HSE06 run on LuCu6O8 (#225) finished: cell volume per atom = 13 Å³/atom
PBEsol run on Sr4Cr3O10 (#139), +1.6% biaxial strain parallel to (001) (remark: not the ground state) finished: cell volume per atom = 12 Å³/atom
PET-MAD-S 1.6 (machine-learned potential) run on Ru4NiAl5 (#12), [010] axis strained uniaxially by -1.5% finished: cell volume per atom = 13 Å³/atom
PET-OMat-S (machine-learned potential) run on HfTaGe (#129), at p = 5 GPa finished: cell volume per atom = 18 Å³/atom
PBEsol run on Nb2Co7 (#12) finished: cell volume per atom = 12 Å³/atom
r2SCAN run on Cr3Te4 (#148) finished: cell volume per atom = 23 Å³/atom
r2SCAN run on Zr6PdSe2 (#189) finished: cell volume per atom = 20 Å³/atom
CHGNet 0.3.0 (machine-learned potential) run on Fe2PtNi5 (#65), +0.5% biaxial strain parallel to (001) finished: cell volume per atom = 12 Å³/atom
PET-OMat-S (machine-learned potential) run on Rb2InBr4Cl (#107) finished: cell volume per atom = 40 Å³/atom
r2SCAN run on NbWMn4 (#164), +3% biaxial strain parallel to (0001) finished: cell volume per atom = 13 Å³/atom
PBEsol run on CaCu5As4 (#164) finished: cell volume per atom = 17 Å³/atom
r2SCAN run on Ruddlesden-Popper Ba4Zr3S10 (#139), [110] axis strained uniaxially by +1.5% finished: cell volume per atom = 27 Å³/atom
r2SCAN run on Ru8Co (#139) finished: cell volume per atom = 14 Å³/atom
r2SCAN run on Y2SiO5 (#62) finished: cell volume per atom = 15 Å³/atom [lab value: Y2SiO5 (C2/c): volume 13.32 Å³/atom (diffraction)]
PET-OMAD-S (machine-learned potential) run on CdHgSSe (#46), +2% biaxial strain parallel to (001) finished: cell volume per atom = 27 Å³/atom
HSE06 run on MgGa2GeN4 (#25) finished: cell volume per atom = 12 Å³/atom